Li₂ClI (I-42d, No. 122) was studied in LDA, where its mean atomic volume equals 24.7 Å³ per atom.
Zr2VC3 (P4/mmm) was studied in PBEsol, where its mean atomic volume equals 11.5 Å³ per atom.
ZnAu₂CdBa (F222, No. 22) was studied in HSE06, where its mean atomic volume equals 24.9 Å³ per atom.
Within TPSS, Ga₂Se₂Te (I4₁md, No. 109) is found to have a mean atomic volume of 29.8 Å³ per atom. Experiment gives it a volume of 28.26 Å³/atom (diffraction).
RuNbVTa (Imma, No. 74) was studied in PET-OMAD-S (machine-learned potential), where its mean atomic volume equals 15.3 Å³ per atom.
Sc3SnC (Pm-3m) was studied in LDA, where its mean atomic volume equals 17.5 Å³ per atom.
Within r2SCAN+D4, t-selenium (under biaxial strain of -1% in the (10-10) plane) is found to have a mean atomic volume of 27.3 Å³ per atom. When unstrained Se (P3121) is measured, the volume is 26.10 Å³/atom (diffraction).
Within PBEsol, BiCdAs (P3m1, No. 156) is found to have a mean atomic volume of 25.6 Å³ per atom.